{"formula": "hexagonal vanadium ditelluride", "sg": "P63mc", "case": "ε_biax = +1.5% in the (0001) plane", "xc": "rev-vdW-DF2", "spin polarization P close to the Fermi level [%]": 13.78, "largest atomic spin magnetic moment [Bohr magnetons]": 0.906, "strain energy [meV atom⁻¹]": 2.288, "mean in-plane stress σ∥ (positive = tensile) [GPa]": 0.979}
{"formula": "cubic WNiCoCu", "sg": "F-43m", "case": "cell parameters taken from WRhCoCu", "xc": "HSE06", "spin polarization P close to the Fermi level [%]": 50.71}
{"formula": "CaFe2O4-type CaV2O4", "xc": "PBEsol", "spin polarization P close to the Fermi level [%]": 88.23, "largest atomic spin magnetic moment [Bohr magnetons]": 1.482, "expt.": "ordered moment 1.06 μB (for V, at 4.2 K, by neutron diffraction, on a polycrystal)"}
{"formula": "tetragonal La2Rh4CoBi3", "sg": "P-4m2", "xc": "PBEsol", "remark": "doubtful", "spin polarization P close to the Fermi level [%]": -28.92}
{"formula": "tetragonal Pd2Co3Pt2Ni", "sg": "I-4m2", "xc": "BEEF-vdW", "spin polarization P close to the Fermi level [%]": -70.28, "largest atomic spin magnetic moment [Bohr magnetons]": 1.928}
{"formula": "tetragonal Rb2VBr5", "sg": "I4mm", "xc": "rSCAN", "spin polarization P close to the Fermi level [%]": 100, "largest atomic spin magnetic moment [Bohr magnetons]": 1.897}
{"formula": "rhombohedral GaCoF6", "sg": "R-3", "xc": "v2-sregTM", "spin polarization P close to the Fermi level [%]": -99.99, "largest atomic spin magnetic moment [Bohr magnetons]": 3.194}
{"formula": "hexagonal TiMnAs", "sg": "P-62m", "case": "moments aligned in the same direction", "xc": "v2-sregTM", "spin polarization P close to the Fermi level [%]": 26.89, "largest atomic spin magnetic moment [Bohr magnetons]": 0.739}
{"formula": "monoclinic Ti2MoTe6", "sg": "C2/m", "xc": "HSE06", "spin polarization P close to the Fermi level [%]": -10.50, "largest atomic spin magnetic moment [Bohr magnetons]": 1.532}
{"formula": "hexagonal NbCrPt6", "sg": "P-6m2", "xc": "PBEsol", "spin polarization P close to the Fermi level [%]": 42.10, "arithmetic mean of the Voigt and Reuss shear moduli [GPa]": 93.62, "Young's modulus (Voigt–Reuss–Hill average) [GPa]": 251.6, "C11 [GPa]": 416.2, "C12 [GPa]": 187.5, "C13 [GPa]": 198.7}
{"formula": "hexagonal PrNi5", "sg": "P6/mmm", "xc": "PBEsol", "spin polarization P close to the Fermi level [%]": -3.98, "largest atomic spin magnetic moment [Bohr magnetons]": 0.224}
{"formula": "tetragonal Co2Sn3", "sg": "P-4c2", "case": "ε_biax = -2% in the (001) plane", "xc": "PBEsol", "remark": "doubtful", "spin polarization P close to the Fermi level [%]": -4.71, "largest atomic spin magnetic moment [Bohr magnetons]": 0.322, "strain energy [meV atom⁻¹]": 9.702}
{"formula": "RbReF6", "sg": "R-3", "case": "on the lattice of CsReF6", "xc": "PBEsol", "spin polarization P close to the Fermi level [%]": 100, "largest atomic spin magnetic moment [Bohr magnetons]": 1.526}
{"formula": "Hf4Fe3Rh", "sg": "P4/mmm", "xc": "HSE12s", "remark": "doubtful", "spin polarization P close to the Fermi level [%]": 18.97}
{"formula": "CuNi2VS4", "sg": "P-42m", "xc": "PBEsol", "spin polarization P close to the Fermi level [%]": -36.85, "largest atomic spin magnetic moment [Bohr magnetons]": 0.490}
{"formula": "tetragonal FePdSb", "sg": "P4/nmm", "xc": "PBEsol", "remark": "doubtful: two programs disagree under PBEsol", "spin polarization P close to the Fermi level [%]": -29.57}
{"formula": "cubic LaCoZn3", "sg": "Pm-3m", "case": "under an applied pressure of 10 GPa", "xc": "r2SCAN", "remark": "doubtful", "spin polarization P close to the Fermi level [%]": 3.70}
{"formula": "SrCu3O4", "sg": "P4/mmm", "xc": "MS1", "remark": "doubtful", "spin polarization P close to the Fermi level [%]": -0.66}
{"formula": "tetragonal Sc8Ru2ZnCd", "sg": "I4/mmm", "case": "cell parameters taken from Sc8Ru2ZnCu", "xc": "PBEsol", "spin polarization P close to the Fermi level [%]": 9.37}
{"formula": "tetragonal K3NiO2", "sg": "P42/mnm", "case": "ε_biax = -3% in the (110) plane", "xc": "r2SCAN", "spin polarization P close to the Fermi level [%]": -100, "largest atomic spin magnetic moment [Bohr magnetons]": 0.788}
{"formula": "tetragonal MgV4Co5", "sg": "P4/mmm", "xc": "r2SCAN", "spin polarization P close to the Fermi level [%]": 76.56}
{"formula": "orthorhombic Ce2Cu2Cd", "sg": "Immm", "xc": "PBEsol", "spin polarization P close to the Fermi level [%]": 55.28, "largest atomic spin magnetic moment [Bohr magnetons]": 0.635}
{"formula": "UPtSb", "sg": "P63/mmc", "xc": "LDA", "spin polarization P close to the Fermi level [%]": 29.07, "largest atomic spin magnetic moment [Bohr magnetons]": 1.651}
{"formula": "Mn4AgC2As", "sg": "P-6m2", "xc": "HSE06", "spin polarization P close to the Fermi level [%]": 24.51, "largest atomic spin magnetic moment [Bohr magnetons]": 3.734}
{"formula": "orthorhombic RuPd2Au6", "sg": "Immm", "xc": "r2SCAN", "spin polarization P close to the Fermi level [%]": -51.43}
{"formula": "Nb3MnFe2", "sg": "P4/mmm", "xc": "AM05", "spin polarization P close to the Fermi level [%]": 50.26}
{"formula": "trigonal VPt3Se6Te2", "sg": "P3m1", "case": "under uniaxial strain of +2% in the [11-20] direction", "xc": "rev-vdW-DF2", "spin polarization P close to the Fermi level [%]": 45.88, "largest atomic spin magnetic moment [Bohr magnetons]": 1.688, "strain energy [meV atom⁻¹]": 2.306, "uniaxial stress (tension positive) [GPa]": 1.808}
{"formula": "trigonal VMo2TaSe8", "sg": "P3m1", "xc": "r2SCAN+rVV10", "spin polarization P close to the Fermi level [%]": -9.33, "largest atomic spin magnetic moment [Bohr magnetons]": 1.139}
{"formula": "cubic MnCo2Al", "sg": "Pm-3m", "xc": "r2SCAN+rVV10", "spin polarization P close to the Fermi level [%]": 23.26, "largest atomic spin magnetic moment [Bohr magnetons]": 3.208}
{"formula": "orthorhombic MnFe2PdNi2", "sg": "Pmmm", "xc": "PBEsol", "remark": "not the ground state", "spin polarization P close to the Fermi level [%]": 16.01}
{"formula": "hexagonal CoNiPt2", "sg": "P-6m2", "xc": "PBEsol", "spin polarization P close to the Fermi level [%]": -68.98, "arithmetic mean of the Voigt and Reuss shear moduli [GPa]": 94.35, "Young's modulus (Voigt–Reuss–Hill average) [GPa]": 251.8, "C11 [GPa]": 406.5, "C12 [GPa]": 183.8, "C13 [GPa]": 174.5}
{"formula": "trigonal Ti2WPt3", "sg": "P3m1", "case": "under an applied pressure of 9 GPa", "xc": "PBEsol", "spin polarization P close to the Fermi level [%]": -0.50, "largest atomic spin magnetic moment [Bohr magnetons]": 0.176}